DFT results

Sr4MgFe3O12 (space group Im-3m) was studied in r²SCAN+U, where its interband ε2 (0.5 eV) equals 15, its interband ε2 (0.75 eV) equals 5.9, its interband ε2 (1 eV) equals 3.3, its interband ε2 (1.25 eV) equals 2.9, its interband ε2 (1.5 eV) equals 2.7 and its interband ε2 (2 eV) equals 3.1. Tl₃Er₂ScTe₆ (space group C2/m) was studied in r²SCAN+rVV10, where its volume equals 32.7 Å³/atom. Measurements on CeAl2 (Fd-3m) find a volume of 21.74 Å³/atom (diffraction). Within r2SCAN meta-GGA, C15 CeAl₂ is found to have a volume of 21.3 Å³/atom. Within r2SCAN meta-GGA, Ti5Se8 (space group C2/m) is found to have a log moment slope with log volume of 4.21 and a hydrostatic bulk modulus of 59.7 GPa. Within r²SCAN with spin–orbit coupling, Rb₂PtP₂ (space group Cmcm) is found to have a valence spin splitting of 0.00 meV, a valence spin splitting coefficient α of 0.00 eV Å, a conduction spin splitting of 0.00 meV and a conduction spin splitting coefficient α of 0.00 eV Å. Co3Ir2 (space group C2/m) was studied in r2SCAN meta-GGA, where its nearest neighbours (Co–Co) equals 2.55 Å and its nearest neighbours (Co–Ir) equals 2.56 Å. Within r²SCAN+rVV10, Ba₂Pt (space group P-3m1) is found to have an absorption of a small sphere in water (400 to 700 nm) of 31 μm²/μm³ and an absorption of a small sphere in water (700 to 1350 nm) of 11 μm²/μm³. Within r²SCAN+rVV10, CsCuZnS₂ (space group Cmme) is found to have an electrons per atom (filled shells, S 3p) of 5.2 and a band centre from the valence band top (filled shells, S 3p) of -2.84 eV. BaO₂ (space group P2₁/c) was studied in r2SCAN meta-GGA, where its electron effective mass equals 4.30 m_e. Within r2SCAN meta-GGA, AuZn₁₅ (space group P-6m2) is found to have a formation energy of -0.04 eV/atom. RhPdAl (space group I4mm) was studied in r2SCAN meta-GGA, where its theoretical band gap equals 0.00 eV. Within HSE06 hybrid DFT, PaGeS₄ (space group I4₁/amd) is found to have a theoretical band gap with spin-orbit coupling of 0.00 eV.